DFT results

Compound & Symmetry & Case & Theory & Remark & Result & experimental value \\
\hline
AgTaO3 & P4/mbm & - & HSE & - & volume per atom 12.2 Å3/atom & AgTaO3 (R3c): volume = 12.10 Å³/atom (diffraction) \\
CoFeGaV & F4̄3m & neutral Ga vacancy defect, 32-atom cell, from the pure elements & r²SCAN+rVV10 & doubtful & formation energy E_f 2.85 eV & - \\
Ge₁₁Si₅ & Cm & P-on-Ge substitution (site 8 of 11), 1 in 33 & HSE & doubtful: it includes the strain energy of another functional's geometry & substitution energy 0.75 eV & - \\
As & P3̄m1 & nanosheet, 1 layer & PBEsol+D3(BJ) & - & E_vac − E_CBM 3.66 eV & - \\